MoMnCdAl9 (No. 187) by MACE-MPA-0 (machine-learned potential) (remark: doubtful: it relaxed to a cell whose proportions differ from the given one's by over 8%) → formation enthalpy -0.03 eV/atom
V4Pd2AlBi (No. 8) by PET-OMat-S (machine-learned potential) → formation enthalpy 0.00 eV/atom
RbLiTa2O6 (Pmm2), +2% uniaxial strain along [100] by optB88-vdW (remark: doubtful) → directionally averaged hole effective mass (harmonic mean) 1.927 mₑ
Mg3Y2As4 (No. 215), +1.5% (001) biaxial strain by PBE → density 3.402 g cm⁻³, average nearest-neighbor distance 2.762 Å, shortest bond length from Y to its first coordination sphere 2.736 Å, first-shell Y bond distance (max.) 2.853 Å, perpendicular strain ε_⊥ along the (001) normal -1.290 %
NbWS3Te (No. 156) by TPSS → theoretical E_gap 0.00 eV
GeBi3SbSe7 (P3m1) by r²SCAN → theoretical E_gap 0.42 eV
La2MnSb4 (P-4m2), +1.8% shear strain between [100] and [001] by PBEsol → average nearest-neighbor distance 2.916 Å, shortest bond length from Sb to its first coordination sphere 2.568 Å, first-shell Sb bond distance (max.) 3.382 Å
zirconium germanate (ZrGeO4) (No. 119), +3% (110) biaxial strain by LDA → V/N 12.5 A^3/atom; vs lab value: unstrained ZrGeO4 (I41/a): volume = 10.41 Å³/atom (diffraction)
magnesium oxide (MgO) (No. 166), +0.5% (0001) biaxial strain by PBEsol → unit-cell parameter a 2.979 Å, unit-cell parameter c 59.23 Å, density 3.527 g cm⁻³, average nearest-neighbor distance 2.111 Å, shortest bond length from O to its first coordination sphere 2.104 Å, first-shell O bond distance (max.) 2.153 Å; vs lab value: unstrained MgO (periclase, Fm-3m): density = 3.58 g/cm³ (298 K)
face-centered cubic iridium by PBE → density of states N(E) averaged over approximately E_F ± 0.2 eV 0.975 states/eV per atom, average v_F 7.502 10⁵ m/s, arithmetic mean of the Voigt and Reuss shear moduli 221.6 GPa, E_VRH 548.7 GPa, C11 587.1 GPa, C12 230.3 GPa; vs lab value: shear modulus = 214 GPa, Young's modulus = 524 GPa (annealed), C11 = 580 GPa (fcc, 298 K), C12 = 242 GPa (single crystal, 300 K)
Ga2Al2P3As (Pm), +3.6% biaxial strain in the (100) plane by PET-OMAD-S (machine-learned potential) → strain energy 26.94 meV per atom, average in-plane stress (σ_xx + σ_yy)/2 (tensile > 0) 5.436 GPa
HfSi2O6 (No. 21) by PBEsol → first-shell Si bond distance (max.) 1.625 Å
Zr2O3S (No. 25), +2% (001) biaxial strain by PET-OMat-S (machine-learned potential) → V/N 17.2 A^3/atom
Ni3Cu5 (No. 10), -1.5% (010) biaxial strain by SevenNet-0 (machine-learned potential) → strain energy 3.180 meV per atom, average in-plane stress (σ_xx + σ_yy)/2 (tensile > 0) -2.982 GPa
ordered Ge0.75Si0.25 (No. 156), +2.4% strain applied along the [11-20] axis by PET-OMAD-S (machine-learned potential) → V/N 22.2 A^3/atom
SnZnS2 (No. 166), ε = +3% along [0001], all other strain components zero by rev-vdW-DF2 → average nearest-neighbor distance 2.468 Å, shortest bond length from Zn to its first coordination sphere 2.300 Å, first-shell Zn bond distance (max.) 2.300 Å
SnSiO4 (Cmmm), at 2 GPa by rigid-ion Morse (force field) (remark: without LO-TO splitting) → highest optical phonon frequency at Γ 949 cm-1
BC8 tin by PBE (remark: doubtful: it includes the strain energy of another functional's geometry) → ΔE relative to P63/mmc 69.39 meV per atom
Ag4CuAl5 (No. 187), -2.25% strain applied along the [0001] axis by PBEsol → average strain perpendicular to the loading direction 0.702 %
ordered In0.25Ga0.25Al0.5N (No. 8), -1.2% strain applied along the [010] axis by PBEsol → softest optical mode frequency at q = 0 (negative if unstable) 112.0 cm-1, mean electronic dielectric constant ε_∞ 5.599, isotropically averaged refractive index n(λ → ∞) 2.366
VNbO4 (Cmmm), -0.5% biaxial strain in the (001) plane by PBEsol → V/N 10.7 A^3/atom
lead iron tantalate (Pb2FeTaO6) (No. 25), +2% (010) biaxial strain by PBE (remark: not the ground state) → magnetic moment per atom 0.45 Bohr magnetons per atom
ordered InP0.6As0.4 (No. 160), +1.2% (0001) biaxial strain by PET-OMat-S (machine-learned potential) → V/N 28.2 A^3/atom
In2GaAl3P6 (No. 8), -2% strain applied along the [010] axis by HSE06@PBE → theoretical E_gap 1.92 eV